First-principles data

According to HSE06+D3, Ga$_7$InSe$_5$Te$_3$ (P3m1, No. 156) ((0001) biaxial strain, ε = -1.5%) has an atomic volume of 27.1 A^3/atom.

At the rVV10 level, BrCuI$_3$Sc (P1, No. 1) shows an atomic volume of 36.0 A^3/atom.

At the HISS+SOC level, CsCl-type AlRu ((110) biaxial strain, ε = -0.8%) shows an atomic volume of 12.9 A^3/atom. Experiment gives unstrained AlRu (Pm-3m) a volume of 13.39 Å³/atom (diffraction).

According to DFT-PBEsol, antiperovskite InLa$_3$N (Pm-3m, No. 221) ((001) biaxial strain, ε = +3%) has an atomic volume of 27.2 A^3/atom. Experimentally, unstrained InLa3N (Pm-3m) has a volume of 26.96 Å³/atom (diffraction).

At the DFT-r2SCAN level, Nb$_6$Re (R-3, No. 148) shows an atomic volume of 17.4 A^3/atom.

At the DFT-HSE06 level, Cd$_5$Hg$_2$STe$_6$ (Cm, No. 8) shows an atomic volume of 33.8 A^3/atom.

According to DFT-PBEsol, Co$_7$FeSnTa$_3$ (R3m, No. 160) (under 3 GPa pressure) has an atomic volume of 12.3 A^3/atom.

According to PET-OMAD-S (machine-learned potential), La2AgSi2 (C2/m) has an atomic volume of 23.1 A^3/atom.

At the DFT-r2SCAN level, AlCrFeRu (F-43m, No. 216) shows an atomic volume of 12.6 A^3/atom.

According to MACE-MPA-0 (machine-learned potential), W2Mn3Au (P63/mmc) has an atomic volume of 13.9 A^3/atom.

At the PET-MAD-S 1.6 (machine-learned potential) level, Mg5Ag3 (Cmmm) shows an atomic volume of 18.9 A^3/atom.

At the HSE06+D3 level, Hf$_3$PtSe$_8$ (P1, No. 1) shows an atomic volume of 24.7 A^3/atom.

At the DFT-PBEsol level, Ba$_5$S$_6$Sn (C2/m, No. 12) ((100) biaxial strain, ε = -3%) shows an atomic volume of 29.5 A^3/atom.

At the DFT-r2SCAN level, Al$_3$Cu$_7$ (Cm, No. 8) shows an atomic volume of 12.4 A^3/atom.

At the vdW-DF-cx level, TaSn (P63/mmc) shows an atomic volume of 27.0 A^3/atom.

At the CHGNet 0.3.0 (machine-learned potential) level, ScCr2AlO6 (R3) (+1.6% uniaxial strain along [0001]) shows an atomic volume of 10.4 A^3/atom.

At the DFT-r2SCAN level, AlO$_4$P (P6$_4$22, No. 181) shows an atomic volume of 14.2 A^3/atom. In experiments on AlO4P (P3221), the volume is 12.88 Å³/atom (298 K, diffraction).

According to DFT-PBEsol, Al$_6$PSb$_5$ (Pmmm, No. 47) (under 3 GPa pressure) has an atomic volume of 19.8 A^3/atom.

According to DFT-PBEsol, Mn$_4$NiTa$_5$ (P4/mmm, No. 123) (under 16 GPa pressure) has an atomic volume of 13.1 A^3/atom.

According to DFT-PBEsol, LaNbO$_6$Sr$_2$ (C2/m, No. 12) has an atomic volume of 14.9 A^3/atom.

At the DFT-HSE06 level, HgS$_2$Te$_3$Zn$_4$ (Cm, No. 8) ((001) biaxial strain, ε = -0.75%) shows an atomic volume of 26.0 A^3/atom.

At the SevenNet-0+D3(BJ) (machine-learned potential) level, C$_{10}$H$_{10}$Br$_2$N$_2$ (P-1, No. 2) shows an atomic volume of 10.9 A^3/atom.

At the TM level, N$_3$TaW$_2$ (R32, No. 155) shows an atomic volume of 10.4 A^3/atom.

According to DFT-PBEsol, Mg4SSe2Te (Fmm2) has an atomic volume of 26.8 A^3/atom.